Calculated properties

PBEsol predicts that beta-trisilicon tetranitride (under 3 GPa) has a direction-averaged hole mass m_h (harmonic mean) of 1.004 m_e.

r²SCAN predicts that LuPb2TaO6 in P4/mmm (remark: doubtful) has a direction-averaged hole mass m_h (harmonic mean) of 0.875 m_e.

RPBE gives ordered In1.5Al0.5O3 in R3 (remark: doubtful) a direction-averaged hole mass m_h (harmonic mean) of 1.732 m_e.

r²SCAN predicts that ClIn2P in P-6m2 has a direction-averaged hole mass m_h (harmonic mean) of 1.307 m_e.

PBE predicts that GeN8SiSn2Zn4 in P1 ((001)-plane biaxial strain: -1%) has a direction-averaged hole mass m_h (harmonic mean) of 0.444 m_e, an elastic strain energy of 2.454 meV atom⁻¹ and an avg. in-plane stress (+ = tension) of -3.034 GPa.

rev-vdW-DF2 gives orthorhombic germanium(II) sulfide in Pnma a direction-averaged hole mass m_h (harmonic mean) of 0.523 m_e. Experimentally, GeS (Pnma) has a hole mass of 2.44 m_e (orthorhombic layered, along c, 77 K, ARPES).

RPBE predicts that NbO8ScSi2 in I-4m2 (with the lattice vectors of LuSi2NbO8) has a direction-averaged hole mass m_h (harmonic mean) of 2.398 m_e.

PBE predicts that ordered Ga1.5Al0.5O3 in Cm (under biaxial strain of +1% in the (100) plane, other dimensions fixed) has a direction-averaged hole mass m_h (harmonic mean) of 3.823 m_e, an elastic strain energy of 2.179 meV atom⁻¹ and an avg. in-plane stress (+ = tension) of 3.644 GPa.

PBEsol predicts that ordered Ge0.5Si0.5O2 in I4_1md (under uniaxial strain of +0.75% in the [001] direction) has a direction-averaged hole mass m_h (harmonic mean) of 1.238 m_e, an elastic strain energy of 0.697 meV atom⁻¹ and a uniaxial stress (tension positive) of 3.715 GPa.

PBEsol predicts that defect chalcopyrite cadmium indium telluride in I-4 (under uniaxial strain of +0.8% in the [001] direction) has a direction-averaged hole mass m_h (harmonic mean) of 0.168 m_e, an elastic strain energy of 0.160 meV atom⁻¹ and a uniaxial stress (tension positive) of 0.190 GPa.

PBE+D3(BJ) gives the aluminum scandium oxide AlScO3 in P3m1 (remark: doubtful) a direction-averaged hole mass m_h (harmonic mean) of 4.410 m_e.

r2SCAN+D4 predicts that HInO2 in Pmn2_1 ((001)-plane biaxial strain: -3.6%) (remark: doubtful) has a direction-averaged hole mass m_h (harmonic mean) of 1.430 m_e.

GLLB-SC predicts that niningerite (magnesium monosulfide) has a direction-averaged hole mass m_h (harmonic mean) of 0.577 m_e.

PBEsol predicts that Al3BN4 in Pm has a direction-averaged hole mass m_h (harmonic mean) of 0.822 m_e.

PBEsol predicts that the beryllium mercury zinc telluride BeHgZn2Te4 in C2 ((001)-plane biaxial strain: +0.8%) has a direction-averaged hole mass m_h (harmonic mean) of 0.172 m_e, an elastic strain energy of 0.987 meV atom⁻¹ and an avg. in-plane stress (+ = tension) of 0.748 GPa.

LDA gives Cs3ZnBr5 in I4/mcm (remark: doubtful) a direction-averaged hole mass m_h (harmonic mean) of 2.027 m_e.

r2SCAN+rVV10 predicts that ordered Mo0.75W0.25Te2 in Imm2 ((010)-plane biaxial strain: +2%) has a direction-averaged hole mass m_h (harmonic mean) of 1.161 m_e, an elastic strain energy of 9.380 meV atom⁻¹ and an avg. in-plane stress (+ = tension) of 2.918 GPa.

GFN1-xTB (tight binding) predicts that GeN4Si2 in Pm (-3% strain along [001], no Poisson relaxation) has a direction-averaged hole mass m_h (harmonic mean) of 1.888 m_e, an elastic strain energy of 9.233 meV atom⁻¹ and a uniaxial stress (tension positive) of -8.401 GPa.

LDA gives zinc-blende ZnS in F-43m ((001)-plane biaxial strain: +1.2%) a direction-averaged hole mass m_h (harmonic mean) of 0.344 m_e, an elastic strain energy of 1.670 meV atom⁻¹ and an avg. in-plane stress (+ = tension) of 1.156 GPa. Experimentally, unstrained ZnS (zincblende, F-43m) has a hole mass of 0.59 m_e (300 K).

LDA gives SiO2 in P6222 (at 10 GPa) (remark: doubtful) a direction-averaged hole mass m_h (harmonic mean) of 2.154 m_e.

PBEsol gives ordered Hf0.25Ti0.75O2 in Cm ((010)-plane biaxial strain: -1.2%) a direction-averaged hole mass m_h (harmonic mean) of 3.056 m_e, an elastic strain energy of 4.152 meV atom⁻¹ and an avg. in-plane stress (+ = tension) of -4.234 GPa.

PBEsol gives the indium gallium aluminum phosphide InGa3Al2P6 in Pm (under uniaxial strain of +1.5% in the [010] direction) a direction-averaged hole mass m_h (harmonic mean) of 0.238 m_e.

r²SCAN gives Hf3ZrO8 in P-42m (remark: doubtful) a direction-averaged hole mass m_h (harmonic mean) of 1.336 m_e.

PBEsol predicts that O6TeW in P4mm (remark: doubtful) has a direction-averaged hole mass m_h (harmonic mean) of 1.639 m_e.

PBE predicts that ordered Na0.25Rb0.75H in Pmmm (remark: doubtful) has a direction-averaged hole mass m_h (harmonic mean) of 0.878 m_e.

GFN1-xTB (tight binding) predicts that ordered Sn0.25Si0.75C in Pmm2 (remark: doubtful) has a direction-averaged hole mass m_h (harmonic mean) of 0.847 m_e.

r²SCAN predicts that h-BN in P63/mmc (-2% uniaxial strain along [11-20]) (remark: doubtful) has a direction-averaged hole mass m_h (harmonic mean) of 0.987 m_e.

PBEsol gives ordered Mg0.25Hg0.75S in Pm (remark: doubtful: the gap is so narrow that the bands may be inverted) a direction-averaged hole mass m_h (harmonic mean) of 0.119 m_e.

PBEsol gives ordered K0.5Li0.5Ge in Imm2 a direction-averaged hole mass m_h (harmonic mean) of 0.896 m_e.

PBE+U gives cubic perovskite potassium trifluoronickelate (+2.4% strain along [110], no Poisson relaxation) (remark: doubtful) a direction-averaged hole mass m_h (harmonic mean) of 6.206 m_e.

r²SCAN gives Mg6SeTe5 in Cmmm (remark: doubtful) a direction-averaged hole mass m_h (harmonic mean) of 0.366 m_e.

PBE predicts that Cl6CsKTe in F-43m ((111)-plane biaxial strain: +1.5%) has a direction-averaged hole mass m_h (harmonic mean) of 2.502 m_e, an elastic strain energy of 0.028 meV atom⁻¹ and an avg. in-plane stress (+ = tension) of 0.256 GPa.